According to rev-vdW-DF2+U, CaMnSb2 (I4/mmm) (at 8 GPa) has a largest spin moment on one atom of 4.217 μB. At the PBEsol level, CoFeB (Cm) (uniaxial strain ∥ [010]: +0.8%) shows a magnetic moment of 0.94 μB/atom. At the PBE+U level, CoAgSi2O6 (C2/c) shows a lattice constant a of 10.08 Å, a lattice constant b of 9.202 Å, a lattice constant c of 5.403 Å and a β of the conventional cell of 110.5 °. According to LDA, Sn2Zn3Pt3 (Pmm2) (uniaxial strain ∥ [100]: +1%) has a density of states within about 0.2 eV of the Fermi level of 0.299 states/eV per atom. At the PET-MAD-S 1.6 (machine-learned potential) level, AlCuNBr (I2_12_12_1) shows a volume of 16.3 Å³/atom. According to PBEsol, AuNi4Co2Fe (Pmm2) (-1% isotropic strain within the (100) plane) has a lattice constant a of 3.622 Å, a lattice constant b of 3.564 Å, a lattice constant c of 6.957 Å, a density of 11.20 g/cm³, a mean distance to the nearest neighbour of 2.450 Å and a shortest distance from Ni to its first shell of neighbours of 2.425 Å. According to SevenNet-l3i5+D3(BJ) (machine-learned potential), Zn2HgCdS4 (P3m1) (-1% isotropic strain within the (10-10) plane) has a lowest optical phonon at the zone centre (negative if imaginary) of 28.09 cm⁻¹. According to MACE-MPA-0 (machine-learned potential), LiNbO3 (C2/m) (+1.6% uniaxial strain along [100]) has an energy relative to the unstrained cell of 1.262 meV/atom and a uniaxial stress, positive in tension of 2.065 GPa. According to HSE06@PBE, NbTaLi2O6 (C2) (+1.5% (001) biaxial strain, out-of-plane dimension fixed) has a calculated band gap of 5.72 eV. According to r²SCAN, VTiO3 (R3c) (in the TiAlO3 lattice) has a density of states within about 0.2 eV of the Fermi level of 0.546 states/eV per atom, a spin polarisation near the Fermi level of 40.21 % and a largest spin moment on one atom of 1.225 μB. At the r²SCAN level, CoRhFe2 (P4/mmm) ([100]–[001] shear strain: +3.38%) shows a calculated band gap of 0.00 eV. At the PBE level, ordered Ta0.5Nb0.5C (P4/mmm) shows a bulk modulus of 314 GPa. According to SevenNet-l3i5 (machine-learned potential), SnCdO2 (P2_1/m) (remark: doubtful: it includes the strain energy of another functional's geometry) has a formation energy of -1.09 eV/atom. At the MS2 level, TaSc2SbN4 (P-6m2) (remark: doubtful: it includes the strain energy of another functional's geometry) shows a formation energy of -1.08 eV/atom. According to LDA, Ru2AsS (Pmm2) (at a pressure of 15 GPa) has a longest distance from Ru to its first shell of neighbours of 2.858 Å and a change in volume of -6.706 %. According to LAK, WNb3O8 (Cmmm) has a density of states within about 0.4 eV of the Fermi level of 0.398 states/eV per atom. According to PET-OMAD-S (machine-learned potential), cubic BAs (F-43m) has a volume of 13.6 Å³/atom. In experiments on BAs (F-43m), the volume is 13.63 Å³/atom (diffraction). According to PET-OMat-S (machine-learned potential), PbCoNa2O4 (C2/m) has a volume of 12.5 Å³/atom. According to SevenNet-0 (machine-learned potential), alpha-GeTe (-1.5% (11-20) biaxial strain, out-of-plane dimension fixed) has an energy relative to the unstrained cell of 2.690 meV/atom and a mean in-plane stress, positive in tension of -1.066 GPa. At the mBJ level, NbTaNa2O6 (P4/mmm) (remark: doubtful) shows a hole mass (harmonic mean over directions) of 2.046 m_e. At the PBE level, CsTlTiCl6 (P3m1) (remark: doubtful) shows an electron effective mass of 3.02 m_e. According to PBE+D3(BJ), In8TeSSe6 (Cm) (+0.8% isotropic strain within the (100) plane) has a calculated band gap of 0.17 eV. At the WC level, ordered SnS0.6Se0.4 (R-3m) shows a formation energy of -0.52 eV/atom. According to WC, Hf2CAl (Imm2) has a density of states within about 0.2 eV of the Fermi level of 0.589 states/eV per atom and a mean Fermi velocity of 2.945 10⁵ m/s. According to CHGNet 0.3.0 (machine-learned potential), CaCsH3 (Pm-3m) (-1% isotropic strain within the (111) plane) has a volume of 19.6 Å³/atom. At the GFN1-xTB (tight binding) level, NiSi2 (Fm-3m) (at 12 GPa) shows a volume of 13.6 Å³/atom. When NiSi2 (Fm-3m) at ambient pressure is measured, the volume is 13.17 Å³/atom (diffraction). According to SCAN, ordered Al0.75In0.25N (Pm-3m) has an electron effective mass of 0.36 m_e. At the revPBE level, Li2CuSb (F-43m) (+1% biaxial strain in the (001) plane) shows an energy relative to the unstrained cell of 0.555 meV/atom and a mean in-plane stress, positive in tension of 0.581 GPa. At the PBE+U level, Sn3Eu3Sr11P12 (R3) shows a magnetic moment of 0.72 μB/atom. At the PBE level, In4AlP5 (R3m) (-1% biaxial strain in the (0001) plane) shows a calculated smallest direct gap of 0.793 eV. In the lab, Al0.2In0.8P (P63mc) shows a band gap of 1.8 eV (nanostructure, 300 K, broad cathodoluminescence peak assigned to the shell). According to PBEsol, wurtzite AlN (P63mc) (+1.5% biaxial strain in the (0001) plane) has a static dielectric constant of 9.0. In the lab, unstrained AlN (P63mc) shows a static permittivity of 9. At the PBE level, rock-salt ZrN (Fm-3m) (remark: without LO-TO splitting) shows a highest zone-center phonon of 478 cm-1.